Calculated properties

Cd<sub>2</sub>HgSe<sub>6</sub>Zn<sub>3</sub> [P3m1] by Stillinger-Weber (force field) => frequency of the lowest Γ-point optical mode (negative values denote imaginary frequencies) 27.43 1/cm
AsGa<sub>6</sub>NP<sub>4</sub> [P3m1] by HSE06 hybrid DFT => formation energy -0.35 eV/atom
MoS<sub>3</sub>SeV [P3m1] by MACE-MPA-0 (machine-learned potential) (remark: doubtful: it includes the strain energy of another functional's geometry) => formation energy -0.80 eV/atom
Mo<sub>2</sub>S<sub>5</sub>SeSn [Cm], (001)-plane biaxial strain: -3% by DFT-LDA => mean in-plane stress (negative in compression) -3.466 GPa
MgHg2ZnS4 [P3m1] by DFT (PBEsol) => mean atomic volume 23.1 Å^3/atom
scheelite-type ScVO4 [I41/a] by r2SCAN meta-GGA => mean atomic volume 10.4 Å^3/atom; vs lab value: ScVO4 (I41/amd): volume = 11.79 Å³/atom (296 K, diffraction)
Cd<sub>3</sub>Se<sub>2</sub>Sn<sub>3</sub>Te<sub>4</sub> [C2/m] by r2SCAN meta-GGA => frequency of the lowest Γ-point optical mode (negative values denote imaginary frequencies) -41.50 1/cm
O<sub>8</sub>SiSn<sub>6</sub> [F-43m], external pressure of 5 GPa by r2SCAN meta-GGA => frequency of the lowest Γ-point optical mode (negative values denote imaginary frequencies) -79.62 1/cm
chalcopyrite cadmium germanium diarsenide [I-42d] by PET-OMAD-S (machine-learned potential) => mean atomic volume 25.0 Å^3/atom
double perovskite Ba<sub>2</sub>O<sub>6</sub>SbSc by TPSS => calculated minimum vertical band gap 3.639 eV; vs lab value: band gap = 4.2 eV (powder, diffuse reflectance)
C<sub>4</sub>Nb<sub>2</sub>TaTi [Pmmm] by HSE06 hybrid DFT (remark: doubtful: it includes the strain energy of another functional's geometry) => formation energy -0.81 eV/atom
Sn2AlTaO6 [R-3] by DFT (PBEsol) => elastic tensor component C<sub>13</sub> 91.93 GPa, elastic tensor component C<sub>33</sub> 288.2 GPa, elastic tensor component C<sub>44</sub> 64.81 GPa, Voigt-Reuss-Hill Poisson ratio ν<sub>VRH</sub> 0.320, longitudinal sound speed in the polycrystalline material 5.647 km/s, v<sub>t</sub> (polycrystal) 2.904 km/s